| crystal | space group | system | method | result | experimental value |
|---|---|---|---|---|---|
| MnP-type PdGe | Pnma | - | PBE+D3 | E_f -0.49 eV per atom | - |
| NaCl-type LiBr | - | single point on the r2SCAN geometry | r2SCAN with independent particles and r2SCAN's gap, at 589 nm | optical refractive index 1.88; refractive index anisotropy (Δn) 0.000 | refractive index 1.78 (rocksalt, single crystal) |
| pyrite-type NiS2 | Pa-3 | - | MS2 | isotropic shear modulus 71.0 GPa; orientation-averaged Young's modulus 170 GPa; Poisson's ratio (polycrystalline average) 0.201; stiffness matrix element C11 195 GPa; stiffness matrix element C12 45.1 GPa; stiffness matrix element C13 45.1 GPa | - |
| Cr5B3 | I4/mcm | - | revTPSS | lattice constant a 5.395 Å; cell length c 9.861 Å | a = 5.473, c = 10.079 Å (single crystal, 294 K, single-crystal X-ray diffraction) |
| diamond cubic Si | Fd-3m | - | DFT-PBE | zone-centre transverse optical phonon frequency 503 cm^-1; longitudinal optical phonon frequency at the Γ point 503 cm^-1 | zone-centre TO phonon 517 cm⁻¹ (diamond, 298 K), zone-centre LO phonon 520 cm⁻¹ (Raman scattering) |
| reedmergnerite (NaSi3BO8) | - | - | rev-vdW-DF2 | E_f -2.75 eV per atom | - |
| Ni2MnIn | Fm-3m | - | r2SCAN0 | net magnetic moment μ 1.50 μB per atom | saturation moment per atom 1.085 μB (low-temperature magnetization) |
| AlO(OH) | Pmn21 | - | PBE+D3 | E_f -2.33 eV per atom | AlO(OH) (boehmite, Cmcm): formation enthalpy -990.4 kJ/mol (298.15 K) |
| xenotime TmPO4 | - | - | HSEsol | stiffness matrix element C33 417 GPa; stiffness matrix element C44 88.7 GPa; stiffness matrix element C66 23.0 GPa | C44 67 GPa (zircon, earlier measurement), C66 16 GPa (zircon, earlier measurement) |
| cubic NaClO3 | - | - | rVV10 | mean atomic volume 14.0 Å3/atom | volume 14.05 Å³/atom (diffraction) |
| Mg3Al2Si3O12 | Ia-3d | - | r2SCAN+rVV10 | lattice constant a 11.423 Å | a = 11.459 Å (pyrope, synthetic end member) |
| monoclinic NiP2 | C2/c | - | AM05 | E_f -0.43 eV per atom | formation enthalpy -40 kcal/mol, or -0.578 eV/atom (298 K) |